First-principles data

Crystal & Symmetry & System & measured & Functional & Remark & Result \\
\hline
BaAg2GeSe4 & I-42m & on the lattice of BaAg2SiSe4 & unstrained BaAg2GeSe4 (orthorhombic, I222): band gap 1.57 eV & HSE06 & - & theoretical minimum direct energy gap 1.442 eV \\
InO₃Sn & P-31m, no. 162 & - & - & vdW-DF3-opt1 & - & theoretical minimum direct energy gap 1.127 eV \\
HgNa₄P₂ & R-3m, no. 166 & - & - & PBEsol & - & theoretical minimum direct energy gap 1.077 eV \\
Al₂O₄Zn spinel & - & -0.5% strain applied along the [110] axis & - & HSE06 & - & theoretical minimum direct energy gap 5.952 eV; m_h* (harmonic average over directions) 0.928 m_e; E_strain 0.266 meV per atom; uniaxial stress σ (positive in tension) -1.528 GPa \\
CoH₆NaRb₂ & P-3m1, no. 164 & - & - & HSE06 & - & theoretical minimum direct energy gap 4.203 eV \\
La₂LiO₆Ta & P2₁/c, no. 14 & at p = 12 GPa & - & revPBE0 & doubtful: the step to a band edge, which was taken from another method's bands, may not hold here & theoretical minimum direct energy gap 6.494 eV \\
Ag₂F₅In & Cmcm, no. 63 & - & - & PBEsol & - & theoretical minimum direct energy gap 1.056 eV \\
Pb2ZrSnO6 & Pmm2 & -1% biaxial strain in the (001) plane & - & PBEsol & - & theoretical minimum direct energy gap 2.748 eV \\
Pt2Ge2TeSe & P21 & +2% uniaxial strain along [010] & - & rMS-RPBEl & doubtful: the gap is so narrow that the bands may be crossed or inverted & theoretical minimum direct energy gap 0.703 eV \\
C2H12F6N6Ti & C2/m & at 2 GPa & - & HSE06+D3(BJ) & - & theoretical minimum direct energy gap 4.274 eV \\
Ga₂STe₂ & Imm2, no. 44 & (100)-plane biaxial strain: -1.5% & - & r2SCAN & - & theoretical minimum direct energy gap 1.867 eV \\
epsilon-InSe & P-6m2 & - & band gap 1.31 eV (4 K, near-band-edge photoluminescence peak) & evGW0@r²SCAN & - & theoretical minimum direct energy gap 1.383 eV \\